Calculated properties

compound	space group	case	functional	remark	result	measured
Sc2In3Al2N7	R3m	+1% uniaxial strain along [0001]	r2SCAN	-	volume 11.1 Å^3/atom	-
B2 RuAl	Pm-3m	+2% biaxial strain in the (001) plane	LDA	-	calculated bandgap energy 0.00 eV	unstrained RuAl (Pm-3m): band gap 0 eV (metallic, no gap)
CaF2-type CoSi2	-	-	PBE	-	volume 12.8 Å^3/atom	volume 12.87 Å³/atom (diffraction)
ordered Ga0.75Al0.25As	Cm, no. 8	uniaxial strain ∥ [001]: +3%	PET-OMat-S (machine-learned potential)	-	volume 24.1 Å^3/atom	-
ZnCd3S3Se	R3m, no. 160	-	PBEsol	-	volume 24.1 Å^3/atom	-
NiCoTiSi3	R3m, no. 160	+2% equibiaxial strain in (0001), other strain components zero	PET-OMat-S (machine-learned potential)	-	strain energy 11.55 meV atom⁻¹; average in-plane normal stress (+ tensile, − compressive) 6.298 GPa	-
CsSc2P2	I4/mmm	-	MACE-MPA-0 (machine-learned potential)	doubtful: it relaxed to a cell whose proportions differ from the given one's by over 8%	ΔH_f -0.93 eV per atom	-
Ni3PSn2Cl	R3m, no. 160	uniaxial strain ∥ [11-20]: +2%	PBE	-	volume 17.1 Å^3/atom	-
WTi	Cmmm, no. 65	shear strain of +2.4% between the [010] and [100] directions	PBE	-	lowest zone-centre optic mode frequency (negative when imaginary) 145.1 1/cm	-
PdCo	R-3m, no. 166	-	PBEsol	doubtful: the k-mesh, or the interpolation on it, may be too coarse	total magnetic moment per atom 1.09 μB per atom	PdCo (phase not stated): saturation moment per atom 1.16 μB
ordered Sn0.5Ge0.5	R-3m, no. 166	-	PBE	-	volume 30.5 Å^3/atom	-
V4MoC5	R-3m, no. 166	under 8 GPa pressure	PET-OMat-S (machine-learned potential)	-	volume 9.0 Å^3/atom	-
orthorhombic GeS	-	-	rVV10	-	bulk modulus K 30 GPa	bulk modulus 40.7 GPa (alpha-SnS type)
ordered In0.5Ga0.5P	Cm, no. 8	-	LDA	-	volume 22.2 Å^3/atom	-
ordered Mg0.5Zn0.5O	P4/mmm, no. 123	-0.75% biaxial strain parallel to (100)	PET-OMat-S (machine-learned potential)	-	strain energy 1.150 meV atom⁻¹; average in-plane normal stress (+ tensile, − compressive) -2.475 GPa	-
Cd5S2SeTe2	R3m, no. 160	uniaxial strain ∥ [0001]: -1.5%	r2SCAN	-	strain energy 1.232 meV atom⁻¹; tension-positive uniaxial stress -0.876 GPa	-
Al2W3TiC2	P-3m1, no. 164	P-3m1-ordered, unlike-pair fraction 17%	AM05	-	DOS within ~0.4 eV of E_F 0.457 states/eV per atom	-
Sn3Si2C3	P3m1, no. 156	using the Ge3Si2C3 cell parameters	PBE	-	mean nearest-neighbour distance 1.937 angstrom; average Sn-site bond length (first coordination sphere) 2.216 angstrom	-
Mg2AsBr	R3m, no. 160	-	PBE+D3(BJ)	-	bulk modulus K 30 GPa	-
cubic CdSe	F-43m, no. 216	+2% biaxial strain parallel to (001)	PBE	-	electron band mass 0.05 mₑ	CdSe (F-43m): electron mass 0.119 m_e (film, doped, 10.5 nm, 4.2 K, cyclotron resonance)
Rh3O4	Fd-3m, no. 227	-	PBE	-	volume 11.8 Å^3/atom	-
InGa2AlO6	R3	-	PBE	-	electron band mass 0.24 mₑ	-
CrInO3	Pna21, no. 33	+1.6% biaxial strain parallel to (100)	PBE	-	lattice parameter a 5.349 angstrom; cell length b 5.372 angstrom; lattice parameter c 7.741 angstrom; crystallographic density D_x 6.414 g cm⁻³; mean nearest-neighbour distance 2.036 angstrom; smallest first-neighbour distance of indium 2.160 angstrom	-
WTa3C4	C2/m, no. 12	C2/m-ordered, unlike-pair fraction 46%	r2SCAN	doubtful: it includes the strain energy of another functional's geometry	ΔH_f -0.48 eV per atom	-
alumotantite (TaAlO4)	-	+1% biaxial strain parallel to (001)	HSE06	-	calculated bandgap energy 4.89 eV	-
Sn2K2AsSb	P3m1, no. 156	-	PBE	-	lattice parameter a 4.330 angstrom; lattice parameter c 13.05 angstrom; crystallographic density D_x 4.013 g cm⁻³; mean nearest-neighbour distance 3.060 angstrom; smallest first-neighbour distance of tin 2.811 angstrom; largest Sn–ligand distance in the first coordination shell 2.904 angstrom	-
ordered Mg0.5Hg0.5Se	P3m1, no. 156	-	HSE06@PBE	-	calculated min. direct gap 1.112 eV	-
Zr3GeO8	Cm	-	PBE	-	calculated bandgap energy 3.67 eV	-
27R-SiC	-	+2.4% biaxial strain parallel to (0001)	PBEsol	-	lattice parameter a 3.154 angstrom; lattice parameter c 67.71 angstrom; crystallographic density D_x 3.082 g cm⁻³; mean nearest-neighbour distance 1.897 angstrom; smallest first-neighbour distance of carbon 1.894 angstrom; largest C–ligand distance in the first coordination shell 1.922 angstrom	unstrained SiC (27R, R3m): a = 3.08, c = 68 Å, density 3.21 g/cm³
AlGaS3	R32, no. 155	-	PBE	-	crystallographic density D_x 3.534 g cm⁻³; mean nearest-neighbour distance 2.406 angstrom; lattice parameter a 6.144 angstrom; lattice parameter c 16.63 angstrom; average distance from the S site to its 4 nearest neighbors 2.459 angstrom	-
Zn3CdMg2O6	R3, no. 146	uniaxial strain ∥ [0001]: +1.2%	PBEsol	-	average lateral strain -0.389 %	-
Cu2OS	P21/m, no. 11	using the Fe2OS cell parameters	PBE	-	DOS within ~0.4 eV of E_F 0.538 states/eV per atom	-